Computed values

According to r²SCAN, Cu$_{10}$InSn (C2/m, monoclinic) (remark: without LO-TO splitting) has a highest optical phonon frequency at Γ of 236 cm^-1.
At the r²SCAN level, Mg$_2$BeS$_3$ (Cc, monoclinic) (shear strain of +1.5% between the [010] and [001] directions) (remark: without LO-TO splitting) shows a highest optical phonon frequency at Γ of 507 cm^-1.
According to rVV10, RhO$_2$F$_6$ (P-1, triclinic) (at 4 GPa) (remark: without LO-TO splitting) has a highest optical phonon frequency at Γ of 1592 cm^-1.
According to PBEsol, InBSb$_2$ (P-4m2, tetragonal) (remark: without LO-TO splitting) has a highest optical phonon frequency at Γ of 493 cm^-1.
According to PBEsol, Ba$_2$Cd$_2$Au$_4$LiZn (C222, orthorhombic) (remark: without LO-TO splitting) has a highest optical phonon frequency at Γ of 255 cm^-1.
According to PET-OMAD-S+D3(BJ) (machine-learned potential), CO$_2$-I (at 2 GPa) (remark: without LO-TO splitting) has a highest optical phonon frequency at Γ of 2383 cm^-1. As measured, CO2 (alpha-CO2 (cubic), Pa-3) has a highest zone-centre phonon of 2344 cm⁻¹ (film, 65 K, infrared transmission spectroscopy).
According to r²SCAN, Ag$_2$SiS$_3$ (Cc, monoclinic) (-2% [010] uniaxial strain) (remark: without LO-TO splitting) has a highest optical phonon frequency at Γ of 579 cm^-1.
At the SevenNet-l3i5 (machine-learned potential) level, Mn$_6$N (P-31m, trigonal) (under biaxial strain of +1.6% in the (0001) plane, other dimensions fixed) (remark: without LO-TO splitting) shows a highest optical phonon frequency at Γ of 713 cm^-1.
According to PBEsol, ordered Cd$_{0.75}$Zn$_{0.25}$Se (R3m, rhombohedral) (at 3 GPa) (remark: without LO-TO splitting) has a highest optical phonon frequency at Γ of 235 cm^-1.
At the PBEsol level, LuSc$_3$GaN$_5$ (R3m, rhombohedral) (remark: without LO-TO splitting) shows a highest optical phonon frequency at Γ of 641 cm^-1.
At the r2SCAN+D3(BJ) level, ZrPtS$_2$Se$_2$ (P3m1, trigonal) (remark: without LO-TO splitting) shows a highest optical phonon frequency at Γ of 332 cm^-1.
According to PET-OMAD-S (machine-learned potential), ordered MgSe$_{0.4}$Te$_{0.6}$ (I-4m2, tetragonal) (remark: without LO-TO splitting) has a highest optical phonon frequency at Γ of 291 cm^-1.
According to r²SCAN, SrCr$_2$F$_6$ (P-31m, trigonal) (remark: doubtful: the result may have an error that comes from the set-up or the analysis; without LO-TO splitting) has a highest optical phonon frequency at Γ of 428 cm^-1.
According to PET-OMat-S (machine-learned potential), HfNbRuN$_3$ (P312, trigonal) (remark: without LO-TO splitting) has a highest optical phonon frequency at Γ of 585 cm^-1.
At the rVV10 level, SrPb$_2$O$_2$Br$_2$ (C2/m, monoclinic) (at the lattice parameters of SrPb$_2$O$_2$Cl$_2$) (remark: without LO-TO splitting) shows a highest optical phonon frequency at Γ of 408 cm^-1.
According to MACE-MPA-0+D3(BJ) (machine-learned potential), ScBi$_3$Se$_4$Te$_2$ (Cm, monoclinic) (remark: without LO-TO splitting) has a highest optical phonon frequency at Γ of 214 cm^-1.
At the SevenNet-l3i5+D3(BJ) (machine-learned potential) level, Ta2S5 (C2/c) (remark: without LO-TO splitting) shows a highest optical phonon frequency at Γ of 445 cm^-1.
According to HSE06+D3, Bi$_2$STeCl$_2$ (P3m1, trigonal) (remark: without LO-TO splitting) has a highest optical phonon frequency at Γ of 253 cm^-1.
At the optB88-vdW level, Hf2Rh2AsP (P-4m2) (remark: without LO-TO splitting) shows a highest optical phonon frequency at Γ of 262 cm^-1.
According to PBEsol, ordered In$_{0.75}$Ga$_{0.25}$P$_{0.75}$Sb$_{0.25}$ (Cm, monoclinic) (remark: without LO-TO splitting) has a highest optical phonon frequency at Γ of 339 cm^-1.
According to r²SCAN, ordered CaMgAu$_2$Al$_{0.5}$Ga$_{0.5}$ (C222, orthorhombic) (under biaxial strain of -4.5% in the (010) plane, other dimensions fixed) (remark: without LO-TO splitting) has a highest optical phonon frequency at Γ of 374 cm^-1.
At the HSE06 level, MgYCuZn (F-43m) (remark: without LO-TO splitting) shows a highest optical phonon frequency at Γ of 223 cm^-1.
According to r²SCAN, Ti2CoAl (F-43m) (remark: doubtful; without LO-TO splitting) has a highest optical phonon frequency at Γ of 343 cm^-1.
At the HSE06 level, SiGe7 (P-4m2) (at 2 GPa) (remark: without LO-TO splitting) shows a highest optical phonon frequency at Γ of 414 cm^-1.
According to r²SCAN, SrMg2F6 (P-31m) (remark: without LO-TO splitting) has a highest optical phonon frequency at Γ of 472 cm^-1.
At the PET-MAD-S 1.6 (machine-learned potential) level, K$_2$CaZnF$_6$ (Fm-3m, cubic) (remark: without LO-TO splitting) shows a highest optical phonon frequency at Γ of 513 cm^-1.
According to PBEsol, La$_3$O$_4$Br (P4/mmm, tetragonal) (remark: without LO-TO splitting) has a highest optical phonon frequency at Γ of 517 cm^-1.
At the LDA level, 3R-AgInO$_2$ (remark: without LO-TO splitting) shows a highest optical phonon frequency at Γ of 627 cm^-1. Experimentally, it has a highest zone-centre phonon of 614 cm⁻¹ (3-layer polytype, powder, Raman).
At the optB88-vdW level, cotunnite-type CaF$_2$ (remark: without LO-TO splitting) shows a highest optical phonon frequency at Γ of 416 cm^-1. Measurements on CaF2 (fluorite, Fm-3m) find a highest zone-centre phonon of 323 cm⁻¹ (single crystal, 300 K, Raman spectroscopy).
According to r2SCAN+D3(BJ), BeS (P-3m1) (remark: without LO-TO splitting) has a highest optical phonon frequency at Γ of 593 cm^-1.
At the HSE06 level, TaNi$_2$Si$_2$ (I4/mmm, tetragonal) (remark: without LO-TO splitting) shows a highest optical phonon frequency at Γ of 564 cm^-1.
According to r²SCAN, ordered In$_{0.25}$Ga$_{0.25}$Al$_{0.5}$Sb (Pmm2, orthorhombic) (remark: without LO-TO splitting) has a highest optical phonon frequency at Γ of 319 cm^-1.